Task: estimate the PBEsol result for Zr3Ti2Al3 in C2.
Answer: volume 18.3 A^3/atom

Task: estimate the PET-OMat-S (machine-learned potential) result for trigonal barium indium germanide BaInGe in P3m1, no. 156.
Answer: volume 32.7 A^3/atom

Task: estimate the r2SCAN result for TaW3N4 in C2.
Answer: volume 10.3 A^3/atom

Task: estimate the HSE06 result for monoclinic GaGe$_{3}$C$_{3}$N in Pm, no. 6.
Answer: volume 11.7 A^3/atom

Task: estimate the MACE-MPA-0 (machine-learned potential) result for tetragonal silver gold tin antimonide AgAuSn$_{2}$Sb$_{2}$ in P$\bar{4}$m2, no. 115.
Answer: volume 27.2 A^3/atom

Q: What does PBEsol give for MgHgCd2S4 in Cm (remark: doubtful: it relaxed to a cell whose proportions differ from the given one's by over 8%)?
A: The volume is 24.3 A^3/atom.

Q: What does PET-OMAD-S (machine-learned potential) give for orthorhombic lanthanum platinum germanide LaPtGe$_{2}$ in Cmcm, no. 63?
A: The volume is 20.7 A^3/atom.

As measured, Mo4AlS8 (F-43m) has a volume of 17.65 Å³/atom (diffraction).
Q: What does PBEsol give for tetragonal molybdenum aluminum sulfide Mo$_{4}$AlS$_{8}$ in I$\bar{4}$m2, no. 119 (remark: doubtful: the cell isn't fully relaxed)?
A: The volume is 17.3 A^3/atom.